1. hexagonal tantalum disilicide: r2SCAN lattice constant a 4.780 Å, lattice constant c 6.554 Å, density 9.109 g/cm³, mean distance to the nearest neighbour 2.566 Å; vs experiment: a = 4.783, c = 6.565 Å (hexagonal), density 9.1 g/cm³ (C40)
2. Si$_5$Sn (space group I-4m2), external pressure of 1.5 GPa: r2SCAN lattice constant a 3.948 Å, lattice constant c 16.84 Å, density 3.278 g/cm³, mean distance to the nearest neighbour 2.394 Å, shortest distance from Si to its first shell of neighbours 2.363 Å, longest distance from Si to its first shell of neighbours 2.535 Å
3. Sb$_2$Se$_5$Sn (space group P1): rVV10 lattice constant a 6.419 Å, lattice constant b 6.901 Å, lattice constant c 7.107 Å, density 4.724 g/cm³, mean distance to the nearest neighbour 2.622 Å
4. C$_2$GeSi$_4$Sn$_5$ (space group Cm), +2% isotropic strain within the (001) plane: r2SCAN lattice constant a 7.009 Å, lattice constant b 12.00 Å, lattice constant c 6.833 Å, density 4.938 g/cm³, mean distance to the nearest neighbour 2.188 Å, shortest distance from Ge to its first shell of neighbours 2.135 Å
5. orthorhombic BaSi2 (space group Pnma), -2% uniaxial strain along [010]: r2SCAN lattice constant a 9.131 Å, lattice constant b 6.616 Å, lattice constant c 11.64 Å, density 3.655 g/cm³, mean distance to the nearest neighbour 2.724 Å, shortest distance from Ba to its first shell of neighbours 3.387 Å; vs experiment: BaSi2 (Pnma): a = 8.92, b = 6.75, c = 11.57 Å (diffraction, on the paper's own axes); unstrained BaSi2 (orthorhombic BaSi2 type, Pnma): density 3.54 g/cm³
6. AsB$_4$N$_2$P (space group Pm), external pressure of 4.5 GPa: r2SCAN lattice constant a 4.784 Å, lattice constant b 2.909 Å, lattice constant c 5.119 Å, density 4.130 g/cm³, mean distance to the nearest neighbour 1.684 Å, shortest distance from As to its first shell of neighbours 1.934 Å
7. Al$_2$B$_2$GaN$_5$ (space group Imm2): HSE06 lattice constant a 2.865 Å, lattice constant b 14.24 Å, lattice constant c 4.199 Å, density 4.176 g/cm³, mean distance to the nearest neighbour 1.687 Å
8. FrInO$_2$ (space group I-42d): r2SCAN lattice constant a 6.394 Å, lattice constant c 8.566 Å, density 7.014 g/cm³, mean distance to the nearest neighbour 2.326 Å, shortest distance from O to its first shell of neighbours 2.061 Å, longest distance from O to its first shell of neighbours 2.061 Å
9. ZrTi2NbN4 (space group P4/mmm): r2SCAN lattice constant a 3.103 Å, lattice constant c 8.770 Å, density 6.606 g/cm³, mean distance to the nearest neighbour 2.153 Å
10. AlBGa$_2$P$_4$ (space group R3m), -1.5% isotropic strain within the (11-20) plane: r2SCAN lattice constant a 3.677 Å, lattice constant c 36.10 Å, density 3.508 g/cm³, mean distance to the nearest neighbour 2.189 Å, shortest distance from Ga to its first shell of neighbours 2.287 Å, longest distance from Ga to its first shell of neighbours 2.323 Å
11. O$_8$TiZn$_6$ (space group Fm-3m), under uniaxial strain of +1.5% in the [111] direction: r2SCAN lattice constant a 8.543 Å, density 6.054 g/cm³, mean distance to the nearest neighbour 2.051 Å, shortest distance from Ti to its first shell of neighbours 1.966 Å, longest distance from Ti to its first shell of neighbours 1.966 Å, mean transverse strain -0.435 %
12. K2PtS2 (space group Immm), +1% biaxial strain in the (010) plane: r2SCAN lattice constant a 3.653 Å, lattice constant b 7.056 Å, lattice constant c 9.496 Å, density 4.578 g/cm³, mean distance to the nearest neighbour 2.737 Å, shortest distance from K to its first shell of neighbours 3.273 Å; vs experiment: K2PtS2 (Immm): a = 3.59 Å (diffraction, on the paper's own axes)